PbBrI (C2/m)
functional: LDA
computed direct band gap: 2.175 eV

SiGe (R-3m), +3% biaxial strain in the (11-20) plane, other dimensions held
functional: HSE06
computed E_gap: 0.80 eV
measured: Si0.5Ge0.5 (alloy, amorphous): optical gap = 1.43 eV (film, hydrogenated a-Si,Ge:H, about 50 at.% Ge, magnetron sputtered, Tauc plot)

Al2Ga3InP6 (Cm)
functional: PBEsol+D3
computed direct band gap: 1.532 eV

Pd3Na2O4 (Immm)
functional: BLYP
computed direct band gap: 0.212 eV

Ge2Sn2S3Se (R3m)
functional: r2SCAN
remark: doubtful: it relaxed to a cell whose proportions differ from the given one's by over 8%
computed direct band gap: 0.428 eV

Ti2Ni (I4/mmm)
functional: EAM (force field)
lowest zone-centre optic mode frequency (negative when imaginary): 211.9 1/cm

MgAl2O4 (Cmcm)
functional: r2SCAN+D4
static relative permittivity: 13.7
measured: MgAl2O4 (spinel, Fd-3m): static permittivity = 8.4 (single crystal, 100 Hz to 100 kHz)

Ca3MgPBiI2 (Pm)
functional: r2SCAN
remark: doubtful
orientationally averaged electronic relative permittivity εr,∞: 6.109
long-wavelength refractive index n∞ averaged over polarisation directions: 2.472

LiAlO2 (P3m1)
functional: B1WC
computed direct band gap: 7.304 eV

InCo3Mg2 (Cmmm), on the lattice of Mg2Rh3In
functional: HSE06
remark: doubtful: the run may have ended in a false, metastable or unconverged electronic or spin state
lowest zone-centre optic mode frequency (negative when imaginary): -149.8 1/cm

AlIrZrMg (F-43m)
functional: PBEsol
lowest zone-centre optic mode frequency (negative when imaginary): 150.8 1/cm
orientationally averaged electronic relative permittivity εr,∞: 19.24
directionally averaged lattice thermal conductivity κL at room temperature: 6.807 W/(m·K)
mean phonon thermal conductivity κph at room temperature, excluding phonon-isotope scattering: 6.886 W/(m·K)
long-wavelength refractive index n∞ averaged over polarisation directions: 4.387
extraordinary minus ordinary refractive index: 0.000

ZnSbAs (P3m1), on the lattice of HgSbAs
functional: optB86b-vdW
density of states N(E) averaged over approximately EF ± 0.2 eV: 0.379 states/eV per atom
average Fermi velocity: 7.655 10⁵ m/s

Zn3Cd2S5 (I-4m2)
functional: MACE-MPA-0 (machine-learned potential)
volume per atom: 22.5 Å3/atom

Ga2Se2Te (I41md), -2% uniaxial strain along [001]
functional: HSEsol
computed direct band gap: 2.704 eV
strain energy: 1.599 meV per atom
uniaxial stress (+ tensile, − compressive): -0.827 GPa

SrZnSn3 (I4mm)
functional: PBEsol
K0: 48 GPa

Cs2ThCl4IBr (Cm)
functional: r2SCAN
crystal density: 4.078 g/cm³
average nearest-neighbor distance: 2.974 Å
unit-cell parameter a: 14.13 Å
b-axis length: 7.777 Å
lattice parameter c: 6.274 Å
β (conventional cell): 91.72 degrees

TiSiC2 (R3m), +1% biaxial strain in the (0001) plane
functional: r2SCAN
lowest zone-centre optic mode frequency (negative when imaginary): 89.21 1/cm
orientationally averaged electronic relative permittivity εr,∞: 11.96
long-wavelength refractive index n∞ averaged over polarisation directions: 3.459

B1 TaC
functional: TM
volume per atom: 11.0 Å3/atom
measured: volume = 11.04 Å³/atom (diffraction)

CuBiO4 (Cmmm)
functional: MGGAC
density of states N(E) averaged over approximately EF ± 0.2 eV: 0.393 states/eV per atom

InAg2KCl6 (R-3)
functional: PET-OMAD-S+D3(BJ) (machine-learned potential)
G_Hill: 8.50 GPa
Hill Young's modulus EH: 22.32 GPa
C11: 35.08 GPa
C12: 19.01 GPa
C13: 10.34 GPa
C33: 31.32 GPa

TaIrGe (F-43m), +1.6% biaxial strain in the (110) plane
functional: PBEsol
volume per atom: 17.9 Å3/atom

Mo5W3 (Fmmm)
functional: r2SCAN
unit-cell parameter a: 6.315 Å
b-axis length: 8.932 Å
lattice parameter c: 8.934 Å
crystal density: 13.59 g/cm³
average nearest-neighbor distance: 2.735 Å

CdMgO2 (R3m)
functional: PBEsol
remark: doubtful
orientationally averaged electronic relative permittivity εr,∞: 4.782
long-wavelength refractive index n∞ averaged over polarisation directions: 2.187

HfZrTi2As2 (I4mm)
functional: rMS-RPBEl
volume per atom: 17.5 Å3/atom

AuTaTi2 (Ama2), on the lattice of Ti2VAu
functional: r2SCAN+SOC
computed E_gap: 0.00 eV

BaRbAs (P4/nmm)
functional: DD-r2SCANH
computed E_gap: 1.73 eV

WTiGeSi3 (P4mm)
functional: r2SCAN
ρ0λ along c: 20.69 10⁻¹⁶ Ω m²

ScPt3Al2 (P4/mmm)
functional: PBEsol
remark: doubtful: the cell is unstable against strain in DFT
C11: 161.5 GPa
C12: 217.4 GPa
C13: 144.2 GPa
C33: 300.0 GPa
C44: 79.73 GPa

Ti2Li (I4/mmm), on the lattice of Ti2Ag
functional: HISS
remark: without LO-TO splitting
highest optical phonon frequency at Γ: 421 1/cm

TiAlO3 (R-3)
functional: MACE-MPA-0 (machine-learned potential)
lowest zone-centre optic mode frequency (negative when imaginary): 177.5 1/cm

CuAgCl6 (R-3)
functional: LDA
volume per atom: 20.1 Å3/atom

ilmenite-type TiNiO3, -1.5% uniaxial strain along [0001]
functional: SevenNet-l3i5 (machine-learned potential)
remark: not the ground state; without LO-TO splitting
highest optical phonon frequency at Γ: 661 1/cm
measured: unstrained TiNiO3 (R-3): highest zone-centre phonon = 705 cm⁻¹ (powder, Raman spectroscopy)